Calculated properties

| Compound | Symmetry | Case | experiment | Theory | Theoretical VBM–CBM gap [eV] |
|---|---|---|---|---|---|
| BST50 (BaSrTi₂O₆) | P4mm | - | Ba0.5Sr0.5TiO3 (alloy, Pm-3m): optical gap 3.96 eV (film) | HSEsol | 3.19 |
| Al₂NP | R-3m | +1.5% uniaxial strain along [1-100] | - | PBEsol | 0.00 |
| wurtzite MgO | P63mc | +1.5% shear strain between [11-20] and [1-100] | unstrained MgO (Fm-3m): band gap 7.8 eV | PW91 | 3.52 |
| In₃Ga₂Sb₂As₃ | R3m | - | - | PBE | 0.00 |
| Na₃AsSe₃ | P2₁3 | -2.4% biaxial strain in the (001) plane | - | PBEsol | 1.92 |
| InSc₂N₃ | Immm | - | - | PBEsol | 1.08 |
| In₃GaAl₂Sb₆ | Cm | -1.2% uniaxial strain along [100] | - | PBEsol | 0.19 |
| MgZnHgTe₃ | Imm2 | - | - | PBEsol | 0.73 |
| rutile TiO2 | P42/mnm | at 7.5 GPa | TiO2 (rutile, P42/mnm) at ambient pressure: band gap 3.05 eV (298 K) | HSEsol | 3.26 |
| In₃GaTe₄ | - | two-dimensional crystal, +1.5% biaxial strain in its plane | - | HSE06@PBE | 1.58 |
| iridium(IV) sulfide (IrS₂) | Pnma | - | optical gap 0.9 eV (300 K, direct) | optB88-vdW | 0.53 |
| tungsten disulphide (WS₂) | P6₃/mmc | - | band gap 1.4 eV (2H, bulk, indirect) | GW (G0W0@LDA) | 1.36 |
| LaInO3 | R-3c | +2% uniaxial strain along [0001], other dimensions held | - | RPBE | 3.05 |
| SbNbS₄ | P3m1 | on the lattice of SbVS4 | - | PBEsol | 0.00 |
| Ge2Sb2S5 | Cm | +1% biaxial strain in the (001) plane | - | HSE06@PBE | 0.51 |
| tin antimonide (SnSb) | P4/mmm | +0.75% uniaxial strain along [110] | unstrained SnSb (phase not stated): band gap 0 eV (a metal, no gap) | PBEsol | 0.00 |
| InAl₂Sb₃ | P1 | - | - | PBE+D3(BJ) | 0.83 |
| zinc blende magnesium sulphide | - | - | - | PBE0@PBE | 5.21 |
| WMoS2Se2 | Cm | +0.75% biaxial strain in the (100) plane | WMoS2Se2 (alloy, P63/mmc): optical gap 1.74 eV (nanostructure, UV-Vis absorbance) | r²SCAN+rVV10 | 0.96 |
| lithia (Li₂O) | Fm-3m | at 1.5 GPa | Li2O (Fm-3m) at ambient pressure: band gap 8.0 eV | GW (G0W0@PBEsol) | 7.41 |
| chromium diiodide (CrI₂) | P2₁ | +4.5% biaxial strain in the (010) plane | - | PBE+D3(BJ) | 0.31 |
| tellurium trioxide (TeO₃) | R-3c | -4.5% biaxial strain in the (0001) plane, other dimensions held | unstrained TeO3 (R-3c): band gap 3.1 eV (reanalysis of a published diffuse reflectance spectrum) | HSE06@PBE | 3.08 |
| In2GaN3 | P3m1 | -3% biaxial strain in the (0001) plane | - | r²SCAN | 0.26 |
| MgZn2HgSe4 | Pmm2 | +0.5% biaxial strain in the (001) plane | - | HSE06@PBE | 1.52 |